compound & space group & case & experiment & method & remark & result \\
\hline
CaGaSn & No. 194 & - & - & DFT (r2SCAN) & - & formation energy per atom -0.6 eV per atom \\
orthorhombic Cu₂ZnSiS₄ & - & - & volume 18.26 Å³/atom (296 K, diffraction) & hybrid DFT (HSE06) & - & average volume per atom 18 Å³/atom \\
scheelite-type TbCrO₄ & - & - & - & derived from the RPA on the spins' coupling (on r2SCAN+U's orbitals) & - & ΔE_RPA = E(FM) − E(lowest antiparallel order) 8.1 meV per magnetic atom \\
LuCuSb₂ & No. 129 & - & - & HSE06 with spin-orbit coupling & - & calculated band gap 0.0 eV \\
Bi16O25 & I-42m & (112) surface & - & r2SCAN+rVV10 & perhaps lowered by a distortion & specific surface energy 0.5 J/m² \\
Al₄GeO₈(201̄) surface & No. 12 & - & - & DFT (r2SCAN) & - & specific surface energy 1.1 J/m² \\
Na₂MnO₃ & No. 12 & - & - & DFT (r2SCAN) & - & calculated band gap 2.5 eV \\
Cu₂Al₂Te₃Se(110) surface & No. 5 & - & - & r2SCAN+rVV10 & - & specific surface energy 0.6 J/m² \\